Simulation summary

At the DFT-PBEsol level, RhNb in #194 shows a D(E) averaged from about 0.2 eV below to about 0.2 eV above E$_F$ of 0.778 states/eV per atom, an average band velocity magnitude at E$_F$ of 4.274 10⁵ m/s, an isotropically averaged Drude plasma energy of 5.521 eV, a Drude plasma frequency for light polarized in the basal plane of 5.400 eV, a ħω_p,c of 5.753 eV and an orientation-averaged ρλ product of 8.471 10⁻¹⁶ Ω m².

According to DFT-r2SCAN, NiMoWTi in #216 has a D(E) averaged from about 0.2 eV below to about 0.2 eV above E$_F$ of 1.219 states/eV per atom, an average band velocity magnitude at E$_F$ of 2.746 10⁵ m/s, a shear modulus (VRH average) of 79.81 GPa, a VRH Young's modulus of 214.3 GPa, an elastic stiffness constant C$_{11}$ of 305.5 GPa and an elastic stiffness constant C$_{12}$ of 188.3 GPa.

According to GW (G0W0@PBE), K$_2$S (dipotassium sulfide) in #225 (at 8 GPa) has a computed direct band gap of 5.340 eV.

Experiment gives Mo (Im-3m) a volume of 15.58 Å³/atom (diffraction). At the DFT-PBE level, Mo (molybdenum) in #229 shows an average volume per atom of 15.8 A^3/atom.

At the AM05 level, CaF2-type platinum dialuminide (at 3 GPa) shows a lowest q = 0 optical phonon frequency ν$_{opt}$ (minus sign if imaginary) of 253.9 cm-1.

According to DFT-PBEsol, breithauptite (NiSb) in P63/mmc (remark: doubtful) has an average band velocity magnitude at E$_F$ of 6.133 10⁵ m/s.

As measured, unstrained ZnSe (F-43m) has a band gap of 2.7 eV (bulk). At the PBE0@PBE level, zinc-blende ZnSe in F-43m (+2% biaxial strain in the (001) plane) shows a computed direct band gap of 2.940 eV.

Experimentally, unstrained AlAs (F-43m) has an electron mass of 0.71 m_e (density-of-states, X minimum). According to DFT (LDA), B3 aluminium arsenide (-3% uniaxial strain along [111], other dimensions held) has a CBM effective mass of 0.38 m_0.

At the PET-OMAD-S (machine-learned potential) level, CrCaS$_4$ in #141 shows a lowest q = 0 optical phonon frequency ν$_{opt}$ (minus sign if imaginary) of -44.97 cm-1.

At the DFT-PBEsol level, Sn$_2$CuPd$_2$Au in #164 shows a formation energy of -0.28 eV/atom.

According to WC, rock-salt BaTe in Fm-3m has a CBM effective mass of 0.33 m_0.

At the DFT-PBEsol level, Ga$_2$InAs$_3$ in #119 shows an average volume per atom of 24.5 A^3/atom.

According to DFT-PBE, GeSiC2 in P-4m2 has a m$_h$* (harmonic average over directions) of 0.413 m_0.

At the DFT-r2SCAN level, NbHfB$_2$ in #166 shows a formation energy of -0.61 eV/atom.

According to DFT-PBEsol, InTi$_3$Ge in #221 has an average volume per atom of 20.3 A^3/atom.

According to DFT-PBEsol, KAuF$_6$ (potassium hexafluoroaurate(V)) in #166 (on the lattice of KAsF6) (remark: doubtful) has an average nearest-neighbor distance ⟨d$_{NN}$⟩ of 2.023 Å and a ⟨d$_{NN}$⟩ (Au site, 6-fold coordination) of 1.914 Å.